hybrid DFT (HSE06) predicts that InGeAsS [P6_3mc] has a theoretical minimum vertical gap between the valence and conduction bands of 1.29 eV.
hybrid DFT (HSE06) gives InAsS3 [Pnma] a theoretical minimum vertical gap between the valence and conduction bands of 1.74 eV.
hybrid DFT (HSE06) gives In2Cs3As3 [C2/m] a theoretical minimum vertical gap between the valence and conduction bands of 1.65 eV.
hybrid DFT (HSE06) predicts that MnGe2O5 [Pnma] has a theoretical minimum vertical gap between the valence and conduction bands of 2.43 eV, a crystallographic density D_x of 4.48 g cm⁻³ and an energy relative to competing phases of 55 meV/atom.
r2SCAN+rVV10 predicts that PdSb4O6 [Fd-3m] has a theoretical minimum vertical gap between the valence and conduction bands of 2.36 eV.
hybrid DFT (HSE06) gives Ti3TaFe2NiIrAs4 [Pmm2] a theoretical minimum vertical gap between the valence and conduction bands of 1.42 eV.
r2SCANh gives Ta3Y7O18 [P-1] a theoretical minimum vertical gap between the valence and conduction bands of 4.51 eV, a bandgap calculated with spin–orbit coupling (SOC) of 4.31 eV, a crystallographic density D_x of 6.79 g cm⁻³ and an energy relative to competing phases of 30 meV/atom.
hybrid DFT (HSE06) predicts that Be2SnGeP4 [Pmn21] has a theoretical minimum vertical gap between the valence and conduction bands of 1.71 eV.
r2SCAN+U predicts that MoWO3 [R3c] has a theoretical minimum vertical gap between the valence and conduction bands of 2.50 eV.
hybrid DFT (HSE06) predicts that LiAsSe2 [R-3m] has a theoretical minimum vertical gap between the valence and conduction bands of 1.68 eV. When LiAsSe2 (Cc) is measured, the band gap is 1.06 eV (powder).
r2SCAN0 predicts that Hg11Ca9O20 [P-1] has a theoretical minimum vertical gap between the valence and conduction bands of 4.75 eV and a crystallographic density D_x of 6.63 g cm⁻³.
hybrid DFT (HSE06) predicts that PtLi2S2 [Immm] has a theoretical minimum vertical gap between the valence and conduction bands of 2.61 eV.
hybrid DFT (HSE06) gives CPN3 [I2_12_12_1] a theoretical minimum vertical gap between the valence and conduction bands of 5.41 eV, a crystallographic density D_x of 1.56 g cm⁻³ and an energy relative to competing phases of 212 meV/atom.
HSE06+D3 gives Na2VTe2 [R-3m] a theoretical minimum vertical gap between the valence and conduction bands of 2.69 eV, a crystallographic density D_x of 4.66 g cm⁻³ and an energy relative to competing phases of 209 meV/atom.
hybrid DFT (HSE06) predicts that Al3BiS3 [R3m] has a theoretical minimum vertical gap between the valence and conduction bands of 1.85 eV and a bandgap calculated with spin–orbit coupling (SOC) of 1.48 eV.
HSE06+D3 gives Cu2Sr3O6 [Cmmm] a theoretical minimum vertical gap between the valence and conduction bands of 2.15 eV, a bandgap calculated with spin–orbit coupling (SOC) of 1.79 eV, a crystallographic density D_x of 5.27 g cm⁻³ and an energy relative to competing phases of 70 meV/atom.